Simulation summary

barium molybdate(VI) (space group I4_1/amd, No. 141) by r2SCAN => atomic volume 19 Å3/atom [measured: BaMoO4 (I41/a): volume = 16.67 Å³/atom (298 K, diffraction)]
BaLa7Y7HfO24 (space group P1, No. 1) by r2SCAN => static k value 34
TbY3O6 (space group Ia-3), temperature: 300 by Boltzmann equation in the hybrid HSE06 => average lattice thermal conductivity at 300 K from the Boltzmann transport equation (HSE06) 10.28 W/mK, lowest principal lattice thermal conductivity κ_lat at T = 300 K with the HSE06 hybrid functional 10.3 W/mK, HSE06 Boltzmann-transport lattice thermal conductivity anisotropy (highest/lowest direction) at 300 K 1.00, mean relative phonon linewidth at 300 K (BTE, HSE06) 1.50 %, relative coherence contribution to the lattice thermal conductivity at 300 K (BTE, HSE06) 7.00 %
Mg5Al6O14 (space group P-1, No. 2), temperature: 300 by r2SCAN => four-phonon scattering fraction for heat-carrying modes at 300 K from the Boltzmann transport equation with r2SCAN 2.4 %, mean free path above which phonons carry half of the heat at 300 K (Boltzmann transport, r²SCAN) 72.6 nm
BiAs (space group R3m) by HSE06 => calculated VBM–CBM gap 0.0 eV
CaTiSiF2 (11-20) (space group P3m1, No. 156) by r2SCAN => valence band maximum below the vacuum level 4.4 eV
Mg2CdAs2 (space group Ibca, No. 73) by r2SCAN => elastic shear modulus 28 GPa, Young's modulus 71 GPa
LuCo2Si2 (space group I4/mmm, No. 139) by a learned potential => energy of the lowest competing structure found in a search relative to this crystal (both relaxed with a machine-learning potential, not DFT) 77 meV/atom
Sr2RuC18H18Br6 (space group P-1, No. 2) by r²SCAN+rVV10 => magnetic moment 0.0 μ_B/atom
Sr7LaTa6V2O24 (space group R3, No. 146) by r2SCAN => bulk modulus 169 GPa
Mg2OS (space group Pmmn, No. 59) by r2SCAN => bulk modulus 100 GPa
gallium(II) oxide (space group Pnnm, No. 58) by r2SCAN => crystal density 4.81 g/cm³, cohesive energy of the solid 4.57 eV per atom
DyLuNi3P3O (space group P4/nmm, No. 129) by r2SCAN (remark: 4f levels left out) => calculated VBM–CBM gap 0.0 eV
Li5MgHf18N24 (space group Cmmm, No. 65) by r²SCAN, from the optical spectrum => intraband plasma frequency 4.79 eV
Rb2LiBi (space group P63/mmc), temperature: 300 by Boltzmann equation in PET-MAD, on a structure that the potential relaxed and DFT didn't => relative coherence contribution to the lattice thermal conductivity at 300 K (BTE, machine-learned potential) 6.47 %, fractional four-phonon scattering rate Γ_4/Γ_tot of heat-carrying phonons at 300 K from the Boltzmann transport equation (BTE) using an ML interatomic potential 22.5 %, phonon MFP at 50% of cumulative κ_L at 300 K from the Boltzmann transport equation with an MLIP 8.7 nm, κ_L along a at 300 K (MLIP, BTE) 0.81 W/mK, lattice thermal conductivity κ_b at 300 K from BTE calculations with an ML potential 0.81 W/mK, κ_L,c(300 K) from MLIP + phonon BTE 1.06 W/mK
Ba3As (space group C2/m) by r²SCAN+rVV10 => magnetic moment 0.2 μ_B/atom
Ta3Re2B2 (space group Cmmm, No. 65) by r2SCAN => crystal density 16.93 g/cm³, decomposition energy (negative if stable) 0 meV/atom, cohesive energy of the solid 8.03 eV per atom, DOS(E_F) 0.26 per eV per atom
ScGaO3 (space group R3c, No. 161) by r2SCAN => crystal density 5.10 g/cm³, decomposition energy (negative if stable) 57 meV/atom, cohesive energy of the solid 5.99 eV per atom
AlTi4N5 (space group R-3m) by LDA => atomic volume 9 Å3/atom
PtHfO4 (space group Pnma, No. 62), temperature: 300 by r2SCAN => max. principal κ_L (300 K, BTE, r2SCAN) 47.17 W/mK, average lattice thermal conductivity κ_L at 300 K without isotope scattering (Boltzmann transport equation, r2SCAN) 20.64 W/mK, four-phonon scattering fraction for heat-carrying modes at 300 K from the Boltzmann transport equation with r2SCAN 5.0 %, mean free path above which phonons carry half of the heat at 300 K (Boltzmann transport, r²SCAN) 64.4 nm, a-axis lattice thermal conductivity at 300 K (r2SCAN, phonon BTE) 11.35 W/mK, lattice thermal cond. κ_latt ∥ b (T = 300 K, r2SCAN, Boltzmann eq.) 47.17 W/mK
Ca3YO4 (space group I4/mmm) by r2SCAN => magnetic moment 0.0 μ_B/atom
calcite-type gallium orthoborate by DD-RSH-CAM with spin-orbit coupling => calculated VBM–CBM gap 8.0 eV
Ca6Ta7N14 (space group P-1) by r2SCAN => variation of reflectance R with polarisation at 555 nm 9 points
sulvanite Cu3NbTe4 by r²SCANh => magnetic moment 0.0 μ_B/atom